## monoclinic aluminum orthoniobate
hybrid DFT (HSE06) results
volume: 11.7 Å³ per atom

## InBi in P4/nmm
r²SCAN+rVV10 results
volume: 30.5 Å³ per atom
lab value: volume 29.88 Å³/atom (diffraction)

## Sr2MgC6O6N6 in #148
hybrid DFT (HSE06) results
volume: 10.7 Å³ per atom

## Ge4AsTe4 in #8
rev-vdW-DF2 results
volume: 26.9 Å³ per atom